* Sn4S2TeSe (Pm): LDA V/N 25.9 Å³/atom
* MgHfTiO5 (Amm2): SevenNet-0 (machine-learned potential) V/N 12.6 Å³/atom
* Ca3H2I4 (I4/mmm): PBEsol V/N 37.7 Å³/atom
* Co2Ni2Cu (R3m): EAM (force field) V/N 11.2 Å³/atom
* Ca2PI (R-3m): CHGNet 0.3.0 (machine-learned potential) V/N 30.2 Å³/atom [measured: volume = 29.75 Å³/atom (diffraction)]
* BaCaTi2O6 (Amm2): PBE V/N 12.7 Å³/atom
* β-tin Si: GFN1-xTB (tight binding) V/N 16.8 Å³/atom [measured: Si (Fd-3m): volume = 20.02 Å³/atom (diffraction)]
* Hf2Ni12P7 (P-6): PBE V/N 11.9 Å³/atom
* Ag3Au5 (I4/mmm), +2% biaxial strain in the (110) plane: PBEsol V/N 16.9 Å³/atom
* SrMnSbF (P4/nmm): PET-OMat-S (machine-learned potential) (remark: doubtful: it relaxed to a cell whose proportions differ from the given one's by over 8%) V/N 23.9 Å³/atom
* ReBiO4 (Cmcm), -1% uniaxial strain along [001]: PET-MAD-S 1.6 (machine-learned potential) V/N 13.2 Å³/atom [measured: unstrained ReBiO4 (Cmcm): volume = 13.20 Å³/atom (diffraction)]
* W5Mo2 (I4/mmm), +1.2% biaxial strain in the (001) plane: PBEsol V/N 15.9 Å³/atom
* Ge13Sn3 (Cm): MACE-MPA-0 (machine-learned potential) V/N 25.5 Å³/atom
* Au3Ag2 (P4/mmm): PBEsol V/N 16.9 Å³/atom
* Ti2CO2 (I-4m2), at 9 GPa: PBE V/N 11.7 Å³/atom
* trigonal Te (P3121), +1.2% uniaxial strain along [1-100]: MACE-MPA-0+D3(BJ) (machine-learned potential) (remark: doubtful: it relaxed to a cell whose proportions differ from the given one's by over 8%) V/N 30.9 Å³/atom [measured: unstrained Te (P3121): volume = 33.99 Å³/atom (diffraction)]